PBE+D3(BJ) run on VCl₂ (space group C2/m, monoclinic), +2.25% biaxial (001) strain at constant perpendicular cell length finished: magnetic moment = 0.00 μB per atom
SevenNet-0 (machine-learned potential) run on CuLi₂O₂ (space group C2/c, monoclinic), -1% uniaxial strain parallel to [100] finished: volume = 10.7 Å³ per atom; vs lab value: unstrained CuLi2O2 (Immm): volume = 9.80 Å³/atom (diffraction)
r²SCAN run on SnAu₄Mg (space group F4̄3m, cubic) (remark: doubtful: it includes the strain energy of another functional's geometry) finished: formation energy = -0.11 eV per atom
GGA-PBEsol run on NiSi (space group Pmmn, orthorhombic), -3% uniaxial strain parallel to [001] finished: density of states within about 0.2 eV of the Fermi level = 0.268 states/eV per atom, mean Fermi velocity = 5.893 10⁵ m/s, energy relative to the unstrained cell = 13.18 meV/atom, uniaxial stress, positive in tension = -12.96 GPa
GGA-PBE run on Ga₅P₂Bi₃ (space group Imm2, orthorhombic) finished: lattice constant a = 4.263 Å, lattice constant b = 21.64 Å, lattice constant c = 6.027 Å, density = 6.198 g/cm³, mean distance to the nearest neighbour = 2.536 Å, shortest distance from Bi to its first shell of neighbours = 2.724 Å
LAK run on Hf₃SiO₈ (space group Immm, orthorhombic), -2.25% biaxial (100) strain at constant perpendicular cell length finished: hole mass (harmonic mean over directions) = 1.685 m_e, energy relative to the unstrained cell = 20.47 meV/atom, mean in-plane stress, positive in tension = -12.74 GPa
MACE-MPA-0 (machine-learned potential) run on SnTi₂SrO₆ (space group P4/mmm, tetragonal) finished: elastic constant C44 = 85.91 GPa
PBE+U run on Ru₃Gd₂Si₅ (space group Ibam, orthorhombic) finished: largest spin moment on one atom = 6.900 μB